Computed values

[HSE06@PBE] GeSSe, two-dimensional (2D) nanosheet: calculated band gap = 0.70 eV
[HSE06@PBE] hexagonal SrKCO3F (P-6m2): calculated band gap = 5.94 eV; vs measured: optical gap = 6.36 eV (single crystal, UV transmission cut-off wavelength)
[PBE0@PBE] HfZr4O10 (I4/m): calculated band gap = 6.17 eV
[r2SCAN+D3(BJ)] monoclinic GeP (C2/m): calculated band gap = 0.68 eV; vs measured: band gap = 0.9 eV
[DFT (PBE)] Ga3As2P (I-4m2), (100) surface, 8.0 Å film: calculated band gap = 1.11 eV
[HSE06@PBE] monoclinic BiSbSe2Te (P2/m), two-dimensional (2D) nanosheet, 2-layer-thick film: calculated band gap = 0.91 eV; vs measured: bulk BiSbSe2Te (phase not stated): band gap = 0.3 eV (single crystal, approximate, bulk gap of topological insulator)
[WC] zinc blende ZnS (F-43m): calculated band gap = 2.18 eV; vs measured: band gap = 3.66 eV (zincblende, 300 K, direct)
[HSE06@PBE] Si2N2O, (110) film, about 14 Å thick, with Sb for the outermost N: calculated band gap = 1.23 eV
[HSE06 hybrid DFT] (11-20) O3-type CoNaO2 surface, 10.1 Å thick film: calculated band gap = 2.53 eV
[SCAN] monoclinic Al2In4As3N3 (Cm): calculated band gap = 0.00 eV
[HSE03] trigonal ScLuLa2O6 (P3m1): calculated band gap = 4.97 eV
[DFT (PBEsol)] W2MoO9 (Cmmm): calculated band gap = 0.24 eV